DFT results

crystal	space group	system	functional	remark	result	experiment
Ag₄SiSe₄(010) surface	Cm	4.4 Å slab	PBEsol	-	surface energy γ 0.44 J/m2	-
Ca3Al2Si2	Immm	-	r2SCAN	-	cell parameter a 4.083 Å; cell parameter along the b axis 4.548 Å; cell length c 18.45 Å; crystal density 2.232 g/cm3; ⟨dNN⟩ 2.780 Å; minimum interatomic distance 2.469 Å	a = 4, b = 4.576, c = 18.24 Å (diffraction, on the paper's own axes)
Rb2ZrCl2I4	C2/m	(001) surface, 12.8 Å film	MS0	doubtful: it includes the strain energy of another functional's geometry	surface energy γ 0.05 J/m2	-
AuAg₂In	I4̄m2	-	PET-OMat-S (machine-learned potential)	-	VRH shear modulus G 13.79 GPa; aggregate Young's modulus Y (VRH) 39.27 GPa; C11 92.87 GPa; C12 79.54 GPa; C13 84.18 GPa; C33 92.41 GPa	-
Ba₂SnBi₂	Immm	-	HSE06	-	electronic DOS in a window of about ±0.2 eV centered on the Fermi energy 0.358 states/eV per atom	-
Sc₇BiTe₂Se₂	P1	pair in the middle configuration	r2SCAN	doubtful: it includes the strain energy of another functional's geometry	defect pairing energy (negative when pairing is favourable) -1.941 eV	-
MoCoNi₂(100) surface	I4/mmm	7.0 Å slab	HSE06	-	work function φ 4.59 eV	-
RuIn₂BiO₈	Cmmm	V_In (q = 0) center, vs. pure elements, 24 atoms/cell	PBEsol	doubtful	formation enthalpy 6.29 eV	-